| compound | space group | method | result | lab value |
|---|---|---|---|---|
| TaPdGa | F-43m | HSE06 | computed lowest direct bandgap 0.83 eV | - |
| LaBr2Cl | P21/m | r²SCAN+rVV10 | mass density 4.75 g/cm^3; energy above the convex hull of competing phases -1 meV per atom; atomisation energy per atom 4.62 eV atom⁻¹ | - |
| Ba5Ni5O14 | P-3m1 | r²SCAN+U | ΔEf -1.82 eV atom⁻¹ | - |
| VO | P-6m2 | r²SCAN+U | volume 9.8 Å³/atom | VO (Fm-3m): volume 8.57 Å³/atom (diffraction) |
| AgCuMnO4 | P2/m | r²SCAN+U | volume 13.0 Å³/atom | - |
| ScTaN2 | P63/mmc | PBE | bulk modulus B0 274 GPa | - |
| LiAgI2 | P4/mmm | r2SCAN | mass density 5.40 g/cm^3; energy above the convex hull of competing phases 37 meV per atom; atomisation energy per atom 2.55 eV atom⁻¹ | - |
| KCr2P2 | I4/mmm | r²SCAN+rVV10 | bulk modulus B0 43 GPa | - |
| LaInH | P4/mmm | r2SCAN | net magnetization 0.17 Bohr magnetons per atom | - |
| RbBaF3 | R-3 | r2SCAN | mass density 3.89 g/cm^3; energy above the convex hull of competing phases 88 meV per atom; atomisation energy per atom 4.65 eV atom⁻¹ | - |
| Be2BPN4 | Pmn21 | r2SCAN | mass density 3.33 g/cm^3; energy above the convex hull of competing phases 60 meV per atom; atomisation energy per atom 5.70 eV atom⁻¹ | - |
| KCu2Se2 | I4/mmm | r²SCAN+rVV10 | mass density 5.15 g/cm^3; energy above the convex hull of competing phases -28 meV per atom; atomisation energy per atom 3.56 eV atom⁻¹; D(EF) 0.50 per eV per atom | - |